{"formula": "Mg2CrFeAl2O8", "sg": "Imm2, #44", "xc": "hybrid DFT (HSE06)", "remark": "not the ground state", "average volume per atom [Å³/atom]": 9.9}
{"formula": "TaPd2(001) surface", "sg": "I4/mmm, #139", "case": "thickness t = 16.7 Å", "xc": "hybrid DFT (HSE06)", "remark": "doubtful: it includes the strain energy of another functional's geometry", "surface energy per unit area [J m-2]": 2.19}
{"formula": "AgNbSe3(100) surface", "sg": "Cmcm, #63", "case": "thickness t = 5.2 Å", "xc": "DFT (PBEsol)", "work function [eV]": 5.29}
{"formula": "L10 VIr", "case": "Ge dopant on an Ir site (Ge_Ir), on 1 of 16 sublattice sites", "xc": "DFT (r2SCAN)", "lattice parameter a [Å]": 2.721, "c-axis length [Å]": 3.686, "⟨d⟩ from the doped site to its 12 NNs [Å]": 2.721, "relative variation of the volume per atom [%]": 0.048}
{"formula": "Sr3Ga2GeSi", "sg": "C2, #5", "case": "Sb dopant on a Ge site (Sb_Ge), on 1 of 5 sublattice sites", "xc": "hybrid DFT (HSE06)", "N(E) within ~0.4 eV of E_F [states/eV per atom]": 0.261}
{"formula": "Zr2TiS3Se3", "sg": "Cm, #8", "xc": "OFR2", "remark": "doubtful: the gap is so narrow that the bands may be inverted", "harmonic mean of the directional hole effective masses [m_e]": 0.259}
{"formula": "HfWO4", "sg": "P4/nmm", "case": "(100) surface, 7.1 Å film", "xc": "DFT (r2SCAN)", "remark": "doubtful: the cells may differ in a second way, such as a distortion that only some of them made, so their differences needn't come from the stated change", "calculated band-gap energy [eV]": 0.00}
{"formula": "ZrTi2Mo", "sg": "P4/mmm, #123", "case": "vanadium dopant on a Ti site, on 1 of 16 sublattice sites", "xc": "hybrid DFT (HSE06)", "remark": "doubtful: the cells may differ in a second way, such as a distortion that only some of them made, so their differences needn't come from the stated change", "energy of substitution [eV]": -0.15}
{"formula": "BaSi2", "sg": "C2/m", "case": "(010) surface, 10.4 Å film", "xc": "DFT (PBEsol)", "surface energy per unit area [J m-2]": 0.77}
{"formula": "CoI3", "sg": "R-3, #148", "xc": "DFT (r2SCAN)", "remark": "doubtful: it includes the strain energy of another functional's geometry", "formation enthalpy [eV per atom]": -0.36}
{"formula": "Ag2GeS3", "sg": "Cm, #8", "case": "Cd dopant on an Ag site (Cd_Ag), on 1 of 12 sublattice sites", "xc": "PET-OMat-S (machine-learned potential)", "energy of substitution [eV]": -0.53}
{"formula": "CuAgO2", "sg": "I4122, #98", "xc": "N12", "N(E) within ~0.4 eV of E_F [states/eV per atom]": 0.531, "energy of mixing ΔE_mix (reference states: AgO and CuO, both in space group P42/mmc) [meV per atom]": 10.27}
{"formula": "wolframite-type nickel(II) molybdate", "case": "Cu dopant on a Ni site (Cu_Ni), on 1 of 4 sublattice sites", "xc": "GW (G0W0@r2SCAN)", "remark": "not the ground state; doubtful", "calculated largest gap near E_F [eV]": 1.334, "experiment": "undoped NiMoO4 (P2/c): band gap = 1.7 eV (polycrystal, 295 K, optical reflectance edge)"}
{"formula": "Ca2RuCuZn6", "sg": "C2/m, #12", "xc": "hybrid DFT (HSE06)", "N(E) within ~0.4 eV of E_F [states/eV per atom]": 0.338}
{"formula": "Ca2Pb4TeSe3S2", "sg": "Pmm2, #25", "xc": "hybrid DFT (HSE06)", "optical transition energy (median) [eV]": 4.032, "energy of mixing ΔE_mix (reference states: Ca2Pb4Te3Se3 and Ca2Pb4Se3S3, both in space group Pmmm) [meV per atom]": 0.215}
{"formula": "Y6NiBr10", "sg": "P-1, #2", "xc": "HISS", "calculated band-gap energy [eV]": 1.15}
{"formula": "HfZrTiS6", "sg": "P3m1, #156", "case": "Se dopant on a S site (Se_S) (site 6 of 6), on 1 of 24 sublattice sites", "xc": "HSE06+D3(BJ)", "calculated largest gap near E_F [eV]": 1.238, "calculated ε(lowest unoccupied) − ε(highest occupied) [eV]": 1.238}
{"formula": "Sc2Al3SiGe", "sg": "Cm, #8", "xc": "WC+SOC", "N(E) within ~0.4 eV of E_F [states/eV per atom]": 0.313}
{"formula": "In5AlP2As4", "sg": "P3m1", "case": "neutral As vacancy (site 4 of 4), 48-atom cell", "xc": "MS1", "remark": "doubtful: the moment doesn't fit the electron count, so bands are partly filled on this k-mesh", "net spin magnetization integrated over the cell [μ_B]": 0.556, "maximum local spin moment [μ_B]": 0.059}
{"formula": "AgAl6", "sg": "R-3m, #166", "case": "neutral Al monovacancy (V_Al) (site 3 of 3), 28-site supercell", "xc": "MS0", "N(E) within ~0.4 eV of E_F [states/eV per atom]": 0.346}
{"formula": "Cd2HgO3(10-10) surface", "sg": "R-3m, #166", "case": "thickness t = 3.9 Å", "xc": "r2SCAN+D4", "calculated band-gap energy [eV]": 0.00}
{"formula": "IrSbS(100) surface", "sg": "Pca21, #29", "case": "thickness t = 6.0 Å", "xc": "DFT (PBEsol)", "calculated band-gap energy [eV]": 0.28}
{"formula": "HfZr2Ru9C3", "sg": "P-3m1, #164", "xc": "SevenNet-l3i5 (machine-learned potential)", "VRH shear modulus G [GPa]": 75.83, "Young's modulus (Voigt–Reuss–Hill average) [GPa]": 207.1, "maximum zone-centre vibrational frequency of the computational cell [1/cm]": 499.1, "energy of mixing ΔE_mix (reference states: HfRu3C and ZrRu3C, both in space group Pm-3m) [meV per atom]": 0.436, "Poisson's ratio (Voigt–Reuss–Hill average)": 0.366, "polycrystalline longitudinal elastic wave velocity v_l [km/s]": 5.835}
{"formula": "La2Ir4Sn3Sb", "sg": "P-4m2, #115", "case": "neutral Sn monovacancy (V_Sn) (4-fold site), 30-site supercell", "xc": "DFT (PBEsol)", "N(E) within ~0.4 eV of E_F [states/eV per atom]": 0.565}